How well do first-principles methods describe Yb2Ni12P7 (P-6)?

Volume
- calculated, DFT (PBEsol): 11.88 Å³/atom
- calculated, rVV10: 12.71 Å³/atom
- calculated, HSE06 hybrid DFT: 12.08 Å³/atom
- calculated, r2SCAN meta-GGA: 12.08 Å³/atom
- calculated, revPBE: 12.63 Å³/atom
- calculated, r2SCAN+D4: 11.96 Å³/atom
- calculated, r2SCAN+rVV10: 11.96 Å³/atom
- calculated, PBE+U: 12.79 Å³/atom
- calculated, DFT (PBE): 12.4 Å³/atom
- calculated, PBE0: 12.04 Å³/atom
- calculated, HSE06+D3: 11.52 Å³/atom
- calculated, r2SCAN+D3: 11.87 Å³/atom
- calculated, HSEsol: 11.73 Å³/atom
- calculated, DFT-LDA: 11.55 Å³/atom
- expt.: 12.36 Å³/atom (diffraction)